DFT results

1. monoclinic Hg2Pb3Te5 in C2/m: DFT-r2SCAN volume 32.2 Å³/atom
2. orthorhombic N2O3Zr3 in Cmcm: PBE0@PBE calculated Eg 5.07 eV
3. tetragonal Co7Ru in P4/mmm: DFT-PBEsol total magnetic moment per atom 1.16 μ_B/atom
4. hexagonal ordered W0.5Mo0.5N in P6_3/mmc, uniaxial strain ∥ [1-100]: +1%: SCAN near-Fermi-level density of states (DOS, window half-width ≈ 0.2 eV) 0.328 states/eV per atom
5. B2 TaRu in Pm-3m: DFT-PBEsol near-Fermi-level density of states (DOS, window half-width ≈ 0.2 eV) 1.538 states/eV per atom, average Fermi velocity 3.215 10⁵ m/s
6. ZrGa3 in I4/mmm: DFT-r2SCAN volume 17.2 Å³/atom; vs observed: volume 17.21 Å³/atom (diffraction)
7. tetragonal ordered Sc0.5Al0.5N in P4/mmm, uniaxial strain ∥ [100]: +1%: PET-OMat-S (machine-learned potential) lowest q = 0 optical phonon frequency ν_opt (minus sign if imaginary) 133.7 cm^-1
8. trigonal AlN3Sc2 in P-3m1, +3% strain along the [1-100] axis, no transverse cell relaxation: rSCAN energy relative to the unstrained structure 12.19 meV/atom, uniaxial stress (tension positive) 12.62 GPa
9. rhombohedral zinc metasilicate in R32, uniaxial strain ∥ [0001]: +1.2%: SevenNet-0 (machine-learned potential) energy relative to the unstrained structure 1.321 meV/atom, uniaxial stress (tension positive) 3.880 GPa
10. rhombohedral ordered GeS0.5Se0.5 in R-3m: DFT-PBEsol elastic stiffness constant C44 73.12 GPa, Hill-averaged Poisson ratio 0.202, longitudinal wave speed cL in a polycrystal 5.118 km/s, transverse wave speed cT in a polycrystalline solid 3.128 km/s, θD from elastic constants 377.3 K
11. α-CsPbI3 in Pm-3m, at 0.5 GPa: DFT-PBEsol calculated direct band gap 1.110 eV
12. B1 aluminium arsenide: DFT-PBEsol B0 90 GPa; vs observed: AlAs (F-43m): bulk modulus 78.1 GPa
13. orthorhombic BrFKRb in Pmmm, at 2 GPa: DFT-PBEsol unit-cell parameter a 3.704 Å, b lattice parameter 4.864 Å, unit cell dimension c 5.431 Å, ρ 3.793 g/cm3, ⟨dNN⟩ 3.057 Å, shortest bond length from K to its first coordination sphere 3.057 Å
14. wurtzite CdSe in P63mc: PBE+D3(BJ) (remark: doubtful) static k value 11.3; vs observed: static permittivity 10.1
15. orthorhombic ordered Hf0.75Zr0.25O2 in Amm2: HSEsol calculated Eg 5.94 eV
16. smithsonite (zinc(II) carbonate) in R-3c: DFT-r2SCAN (remark: without LO-TO splitting) ω_max(Γ) 1417 cm^-1; vs observed: highest zone-centre phonon 1408 cm⁻¹ (powder, Raman)